Simulation summary

With MACE-MPA-0 (machine-learned potential), we obtain for PdP2O6 (Pmna, No. 53) (-1.5% uniaxial strain along [100]) an atomic volume of 15 Å3/atom. As measured, unstrained PdP2O6 (Pmna) has a volume of 13.41 Å³/atom (diffraction).

Calculations on cubic Hf3N4 (-1.5% uniaxial strain along [110]) with r2SCAN yield an atomic volume of 11 Å3/atom. In the lab, unstrained Hf3N4 (I-43d) shows a volume of 10.75 Å³/atom (diffraction).

With r2SCAN, we obtain for Rh3Ir (Pm-3m) (+3% uniaxial strain along [001]) an atomic volume of 14 Å3/atom.

Calculations on SrCr2C2 (I4/mmm) (+1% biaxial strain in the (001) plane) with PET-OMat-S (machine-learned potential) yield an atomic volume of 14 Å3/atom.

With PET-OMat-S (machine-learned potential), we obtain for In2S2Te (Immm, No. 71) an atomic volume of 28 Å3/atom.

With PBEsol, we obtain for CsNbO3 (cesium niobium oxide) (P4mm, No. 99) an atomic volume of 18 Å3/atom. In the lab, CsNbO3 (P21/c) shows a volume of 18.67 Å³/atom (diffraction).

Calculations on Sn2Ge5Si (P3m1) with HISS yield an atomic volume of 25 Å3/atom.

Calculations on CaCuPtSi2 (calcium copper platinum silicide) (I-4m2, No. 119) with rVV10 yield an atomic volume of 17 Å3/atom.